Simulation summary

With GFN1-xTB (tight binding), we obtain for columbite TiO2 (-0.75% biaxial strain in the (100) plane) (remark: doubtful) an electron band mass of 4.03 m_e. Experiment gives unstrained TiO2 (anatase, I41/amd) an electron mass of 1 m_e (smallest effective mass, slightly oxygen-deficient).
With vdW-DF-cx, we obtain for ZnGeN2 (space group P-6m2) a near-Fermi-level density of states (DOS, window half-width ≈ 0.2 eV) of 0.396 states/eV per atom.
Calculations on 2H delafossite CuAlO2 (-2% biaxial strain in the (0001) plane) with rigid-ion Morse (force field) yield a V/N of 9 Å³ per atom. In experiments on unstrained CuAlO2 (P63/mmc), the volume is 9.99 Å³/atom (diffraction).
Calculations on L12 PdCu3 (space group Pm-3m) with r²SCAN yield a polycrystalline Poisson's ratio ν (Hill average) of 0.359, an aggregate compressional wave velocity V_P of 4.883 km/s, a transverse wave speed c_T in a polycrystalline solid of 2.291 km/s and a Debye temperature derived from elastic moduli of 331.3 K. Experimentally, PdCu3 (disordered fcc (A1), Fm-3m) has a Debye temperature of 323 K (calorimetric).
With GGA-PBEsol, we obtain for monoclinic MgV2O6 (space group C2/m) a m_h* (harmonic average over directions) of 3.430 m_e.
With GGA-PBE, we obtain for hexagonal La2NiGe3 (space group P6/mmm) a V/N of 22 Å³ per atom.
Calculations on monoclinic AlZrTaC3 (space group C2/m) with GGA-PBE yield a ΔH_f of -0.4 eV per atom.
Calculations on cubic AuBr (space group F-43m) with LDA yield a V/N of 28 Å³ per atom. As measured, AuBr (I41/amd) has a volume of 27.85 Å³/atom (diffraction).
Calculations on B2 LaMg (space group Pm-3m) (-0.5% biaxial strain in the (110) plane) with GGA-PBE yield a density of 4.381 g/cm3, an average nearest-neighbor distance ⟨d_NN⟩ of 3.417 angstrom, a shortest bond length from Mg to its first coordination sphere of 3.417 angstrom, a longest Mg–neighbour distance in the first coordination sphere of 3.434 angstrom and a relative change in the (110) interplanar spacing of 0.225 %.
With LDA, we obtain for trigonal ordered Sn0.5Ge0.25Si0.25 (space group P3m1) (+0.75% biaxial strain in the (0001) plane) a theoretical energy band gap of 0.0 eV.
Calculations on cubic SrCaFeBiO6 (space group F-43m) (on the lattice of BaCaFeBiO6) with GGA-PBEsol yield a largest on-site spin moment of 2.494 Bohr magnetons.
Calculations on hexagonal AuNiO2 (space group P6_3/mmc) (-1.5% uniaxial strain along [1-100]) with GGA-PBEsol yield a V/N of 11 Å³ per atom.